tetragonal TaIr$_{2}$Cu (P4/mmm, tetragonal), lattice parameters set to TaCo$_{2}$Cu values by r²SCAN → basal-plane resistivity due to electron-phonon scattering at 300 K 5.373 μΩ-cm, phonon-induced electrical resistivity in the c direction at 300 K 7.265 μΩ-cm, total EPC strength λ 0.116, 300 K electron mean free path 45.93 nm
CaAg2GeS4 (I222) by HSE06 → cell length a 6.813 Å, unit cell dimension b 7.139 Å, lattice parameter c 7.357 Å, crystal density 4.238 g/cm^3, nearest-neighbor distance averaged over all atoms 2.370 Å, minimum first-shell distance around Ca 2.880 Å
tetragonal B$_{2}$AsN (P$\bar{4}$m2, tetragonal) by r²SCAN → cell length a 2.988 Å, lattice parameter c 4.274 Å, crystal density 4.809 g/cm^3, nearest-neighbor distance averaged over all atoms 1.782 Å, minimum first-shell distance around B 1.718 Å, longest B–neighbour distance in the first coordination sphere 1.718 Å
Ca3HgF8 (Pm-3m) by r²SCAN → formation enthalpy -3.6 eV per atom
monoclinic Ag$_{2}$ZnSiSe$_{2}$S$_{2}$ (C2, monoclinic) by PET-MAD-S 1.6 (machine-learned potential) → formation enthalpy -0.6 eV per atom
orthorhombic Co$_{4}$ZrTaSi$_{4}$ (Cmmm, orthorhombic), +0.8% biaxial strain parallel to (001) by PBEsol → min. optical phonon freq. at Γ (imag. as negative) 103.7 cm-1
trigonal ordered Sn$_{0.6}$Ge$_{0.4}$Se$_{2}$ (P$\bar{3}$m1, trigonal) by r²SCAN+rVV10 (remark: doubtful: it relaxed to a cell whose proportions differ from the given one's by over 8%) → min. optical phonon freq. at Γ (imag. as negative) 12.63 cm-1
tetragonal RuCo$_{2}$NiSi$_{8}$ (P4/mmm, tetragonal), +1% biaxial strain parallel to (001) by LDA (remark: doubtful) → electronic density of states near the Fermi level (within about 0.4 eV) 0.372 states/eV per atom
orthorhombic InGa$_{2}$N$_{3}$ (Imm2, orthorhombic), -1% biaxial strain parallel to (100) by HSE06 → theoretical VBM–CBM gap 2.0 eV
SrCa3O4 (P-43m) by PBEsol (remark: doubtful) → directional harmonic mean hole mass ⟨1/m$_{h}$*⟩⁻¹ 3.119 m_0
tetragonal Li$_{7}$O$_{2}$Cl$_{3}$ (I4/mmm, tetragonal), lattice parameters set to Li$_{7}$O$_{2}$Br$_{3}$ values by LDA (VWN) → theoretical VBM–CBM gap 4.2 eV
trigonal PbTiTeO$_{6}$ (P312, trigonal) by MGGAC → theoretical lowest direct bandgap 1.929 eV
tetragonal MgTiCu$_{4}$In$_{2}$ (P4/mmm, tetragonal) by HSE06 (remark: without LO-TO splitting) → highest phonon wavenumber at q = 0 (without LO–TO splitting) 246 cm-1
rhombohedral Ni$_{4}$Cu$_{3}$ (R3, rhombohedral), lattice parameters set to Pt$_{4}$Cu$_{3}$ values by SevenNet-0 (machine-learned potential) (remark: without LO-TO splitting) → highest phonon wavenumber at q = 0 (without LO–TO splitting) 134 cm-1
MnNa<sub>3</sub>H<sub>6</sub> (R-3, No. 148), under biaxial strain of -3.6% in the (11-20) plane, other dimensions fixed by HSEsol → largest local magnetic moment (spin contribution) 1.693 Bohr magnetons, strain energy per atom 7.974 meV atom⁻¹, ⟨σ$_{∥}$⟩ (tension positive) -3.509 GPa
tetragonal YRu$_{2}$Sb$_{2}$ (I4/mmm, tetragonal) by HSEsol → min. optical phonon freq. at Γ (imag. as negative) 86.36 cm-1
rhombohedral La$_{4}$Mg$_{3}$Ga (R$\bar{3}$m, rhombohedral), at 2 GPa by HSE06 → electronic density of states near the Fermi level (within about 0.2 eV) 0.835 states/eV per atom
Ag2GeS3 (Cc) by PBEsol → V/N 22 Å³ per atom [expt.: Ag2GeS3 (Cmc21): volume 22.06 Å³/atom (diffraction)]
trigonal Na$_{2}$Mg$_{2}$Si$_{2}$O$_{7}$ (P$\bar{3}$1m, trigonal) by HSE06 → formation enthalpy -2.7 eV per atom
hexagonal Co$_{3}$N (P$\bar{6}$m2, hexagonal) by r²SCAN → min. optical phonon freq. at Γ (imag. as negative) -283.2 cm-1
orthorhombic Ba$_{2}$SnO$_{4}$ (Fddd, orthorhombic) by r²SCAN+rVV10 (remark: doubtful) → directional harmonic mean hole mass ⟨1/m$_{h}$*⟩⁻¹ 1.913 m_0
tetragonal W$_{2}$MoAl (P4$_{2}$/mmc, tetragonal) by SCAN (remark: doubtful: it includes the strain energy of another functional's geometry) → formation enthalpy -0.1 eV per atom
orthorhombic Pb$_{5}$Si$_{2}$C (Cmm2, orthorhombic) by HSE06 → formation enthalpy 0.5 eV per atom
alpha-MoB by HSE12 → theoretical VBM–CBM gap 0.0 eV [expt.: band gap 0 eV (α, metallic, no gap)]
tetragonal In$_{2}$SbTe (P4/mmm, tetragonal) by HISS (remark: without LO-TO splitting) → highest phonon wavenumber at q = 0 (without LO–TO splitting) 139 cm-1
orthorhombic FeCd$_{2}$ (Cmcm, orthorhombic), lattice parameters set to FeZn$_{2}$ values by PBEsol → magnetic moment per atom 0.7 Bohr magnetons per atom
aluminum chloride (AlCl3) (R-3, #148), pressurized to 1.5 GPa by LDA (remark: without LO-TO splitting) → highest phonon wavenumber at q = 0 (without LO–TO splitting) 463 cm-1
orthorhombic HfO$_{2}$ (Pmn2$_{1}$, orthorhombic) by RS-DDH → theoretical VBM–CBM gap 5.9 eV [expt.: HfO2 (phase not stated): band gap 5.8 eV]
trigonal RaCaPd$_{2}$O$_{6}$ (P3m1, trigonal) by PET-MAD-S 1.6 (machine-learned potential) → V/N 15 Å³ per atom
monoclinic ordered In$_{0.5}$Ga$_{0.5}$Se$_{0.75}$Te$_{0.25}$ (Cm, monoclinic), +1% biaxial strain parallel to (100) by HSE06+D3(BJ) → V/N 27 Å³ per atom
tetragonal W$_{2}$C (I4/mcm, tetragonal) by r²SCAN → V/N 12 Å³ per atom
tetragonal BaFe$_{2}$C$_{2}$ (I4/mmm, tetragonal), -3% biaxial strain parallel to (001) by MACE-MPA-0 (machine-learned potential) → min. optical phonon freq. at Γ (imag. as negative) 53.74 cm-1